When a 2D form of BiSbSeTe2 is calculated with DFT-PBEsol (remark: doubtful), the hole mass (harmonic mean over directions) is 0.239 m_e.
We ran DFT (r2SCAN) on Ir3Rh in C2/m (+2.25% shear strain between [100] and [010]) and found that its calculated band gap is 0.00 eV.
When Pb2GaTaN4 in P4mm is calculated with HSE06@PBE, the calculated band gap is 1.12 eV.
We ran HSE06@PBE on OsSb2 in Pnnm (-1% uniaxial strain along [100]) and found that its calculated band gap is 0.73 eV. In the lab, unstrained OsSb2 (Pnnm) shows a band gap of 0.2 eV.
We ran DFT (LDA) on elemental antimony in P4/mmm and found that its volume is 28.4 Å³ per atom. In experiments on Sb (R-3m), the volume is 29.96 Å³/atom (4 K, diffraction).
When ZrCuSi2 in P4/nmm (-1% biaxial strain in the (001) plane) is calculated with revPBE, the density of states within about 0.2 eV of the Fermi level is 0.400 states/eV per atom.
When SnGe2SiO8 in Immm is calculated with DFT (r2SCAN), the mean electron effective mass is 0.29 electron masses.
We ran DFT-PBE on Ca3PCl3 perovskite and found that its calculated smallest direct gap is 1.726 eV.
We ran MACE-MPA-0 (machine-learned potential) on RbLaRu2O6 in P4/mmm and found that its bulk modulus is 172 GPa.
We ran HSE06@PBE on Bi4O4TeSe in Cmmm and found that its calculated band gap is 0.71 eV.
When Ir7Ni in C2/m is calculated with PET-OMat-S (machine-learned potential), the shear modulus (Hill average) is 180.5 GPa, the Young's modulus (Hill average) is 453.8 GPa, the Poisson's ratio (Hill average) is 0.257, the longitudinal speed of sound in a polycrystal is 5.176 km/s, the transverse speed of sound in a polycrystal is 2.960 km/s and the elastic Debye temperature is 404.9 K.
When Cs2PdC2 in P-3m1 (at 0.5 GPa) is calculated with GW (G₀W₀@LDA), the calculated smallest direct gap is 2.400 eV.
We ran DFT (r2SCAN) on ordered Ga0.5Al0.5 in P-3m1 and found that its calculated band gap is 0.00 eV.
When Ge8S2Se5Te in Pm (-1% uniaxial strain along [100]) is calculated with DFT (LDA), the mean electron effective mass is 0.27 electron masses.
When niobium iron antimonide half-Heusler is calculated with SevenNet-l3i5 (machine-learned potential) (remark: without LO-TO splitting), the highest zone-center phonon frequency is 219 cm⁻¹.
When vacancy-ordered double perovskite Rb2TiCl6 in Fm-3m is calculated with r2SCAN0, the calculated smallest direct gap is 4.483 eV.
When LiRh in P-6m2 (-2% biaxial strain in the (0001) plane) is calculated with DFT-PBEsol, the lattice constant a is 2.583 Å, the lattice constant c is 4.379 Å, the density is 7.210 g/cm³, the mean distance to the nearest neighbour is 2.583 Å, the shortest distance from Rh to its first shell of neighbours is 2.583 Å and the longest distance from Rh to its first shell of neighbours is 2.649 Å. Measurements on unstrained LiRh (WC type, P-6m2) find a = 2.649, c = 4.357 Å.
We ran DFT-PBEsol on Y2ScGaN4 in R3m and found that its density is 5.895 g/cm³, its mean distance to the nearest neighbour is 2.286 Å, its lattice constant a is 3.289 Å, its lattice constant c is 31.45 Å and its mean distance from the Ga site to its 6 nearest neighbours is 2.224 Å.
We ran DFT (r2SCAN) on NaScZn4P4 in P2/m and found that its mean electron effective mass is 0.36 electron masses.
We ran PET-OMAD-S (machine-learned potential) on TaNb2N3 in Cm (-1.5% biaxial strain in the (001) plane) and found that its energy relative to the unstrained cell is 9.618 meV/atom and its mean in-plane stress, positive in tension is -9.881 GPa.
When a 2D form of PdNb2Te6 is calculated with r2SCAN+rVV10, the work function is 4.89 eV.
When CdZnS2 in R3m (-3% biaxial strain in the (0001) plane, other dimensions held) is calculated with DFT-PBE, the energy relative to the unstrained cell is 19.52 meV/atom and the mean in-plane stress, positive in tension is -4.624 GPa.
We ran PET-OMAD-S (machine-learned potential) on aluminum(III) oxide in R3m (remark: without LO-TO splitting) and found that its highest zone-center phonon frequency is 861 cm⁻¹. Experimentally, Al2O3 (corundum, R-3c) has a highest zone-centre phonon of 751 cm⁻¹ (ceramic, Raman backscattering).
We ran DFT-PBEsol on a 2D form of NbTeSe and found that its density of states within about 0.2 eV of the Fermi level is 1.026 states/eV per atom and its mean in-plane Young's modulus of the sheet is 71.34 N/m.